Simulation summary

[SOGGA] akimotoite (MgSiO3) (R-3): volume = 8.8 Å³/atom [expt.: volume 8.75 Å³/atom (diffraction)]
[DFT (PBEsol)] LaAuSe2 (Pnnm): lowest optical phonon at the zone centre (negative if imaginary) = 11.50 cm⁻¹, mean electronic relative permittivity = 9.110, long-wavelength refractive index (mean over directions) = 3.018
[GAM] CsNO2 (Imm2, No. 44): volume = 25.9 Å³/atom
[DFT (r2SCAN)] RbBaSb (P63/mmc): formation energy = -1.00 eV/atom